Formula, Space group, System, Method, Remark, Result, expt.
PbSnS3, C2/m, -, HSE06 hybrid DFT, -, average of the 9 shortest interatomic distances from the Pb site 3.299 Å, -
NdCoSi3, I4mm, -, SevenNet-0 (machine-learned potential), without LO-TO splitting, ω_max(Γ) 373 cm-1, -
Ga2Al5As2Sb5, R3m, +1.2% uniaxial strain along [0001], DFT (PBEsol), without LO-TO splitting, ω_max(Γ) 350 cm-1, -
Co2MnAl, P4/mmm, -, HSE06 hybrid DFT, doubtful, second-order elastic constant C44 126.6 GPa; Hill-averaged Poisson ratio 0.214; longitudinal sound velocity vl (polycrystalline) 5.616 km/s; transverse sound velocity vt of the polycrystalline aggregate 3.388 km/s; elastic Debye temperature θD 478.2 K, -
AgAuCuZn, Pmmm, at the lattice parameters of RhAuCuZn, rMS-RPBEl, -, average DOS within approximately ±0.2 eV of the Fermi level 0.278 states/eV per atom; average Fermi velocity 9.893 10⁵ m/s, -
Ti2Pd3Ag, P4mm, at the lattice parameters of Hf2Pd3Ag, r2SCAN meta-GGA, -, mean nearest-neighbor separation 2.750 Å; average of the 10 shortest interatomic distances from the Ti site 2.838 Å, -
hexagonal BaBr2, P-62m, +3% uniaxial strain along [1-100], QSGW, -, calculated lowest direct bandgap 6.564 eV, -
LuAgF4, P4/mmm, -, PBE0-1/3, -, strong-absorption edge at α = 10 × 10⁴ cm⁻¹ 9.255 eV; 589 nm reflectivity 4.098 %; index of refraction at 589 nm 1.508; k (589 nm) 0.000; index of refraction at 193 nm 1.601; k (193 nm) 0.001, -
PbO2, I4/m, uniaxially strained by -4.5% along [110], r2SCAN meta-GGA, -, "strain energy 4.016 meV per atom; uniaxial stress (+ tensile, − compressive) -1.545 GPa", -
scheelite-type BaWO4, I4_1/a, (001) in-plane biaxial strain of +1%, DFT (PBEsol), without LO-TO splitting, ω_max(Γ) 916 cm-1, "unstrained BaWO4 (scheelite, I41/a): highest zone-centre phonon 926 cm⁻¹ (single crystal, 300 K, Raman scattering)"
Sr4AsBiO, I4mm, -, r2SCAN meta-GGA, -, electron effective mass 0.26 mₑ, -
CaAg2SeTe, P3m1, -, HSE06 hybrid DFT, -, formation enthalpy -0.9 eV/atom, -
GaAl3BAs5, R3m, -, PET-OMat-S (machine-learned potential), -, lowest q = 0 optical phonon frequency ν_opt (minus sign if imaginary) 48.63 cm-1, -
Ag2In4Ni2BiSb3, C2, -, r2SCAN meta-GGA, -, average bond length from Bi to its 15 closest atoms 3.417 Å; average bond length from Sb to its 15 closest atoms 3.350 Å, -
1T-NbSe2, -, uniaxially strained by -0.75% along [1-100], DFT-LDA, -, atomic volume 20 Å3/atom, unstrained NbSe2 (P-6m2): volume 21.56 Å³/atom (diffraction)
PtZnSi4N4, P4_2/mcm, -, DFT (PBEsol), -, calculated lowest direct bandgap 1.577 eV, -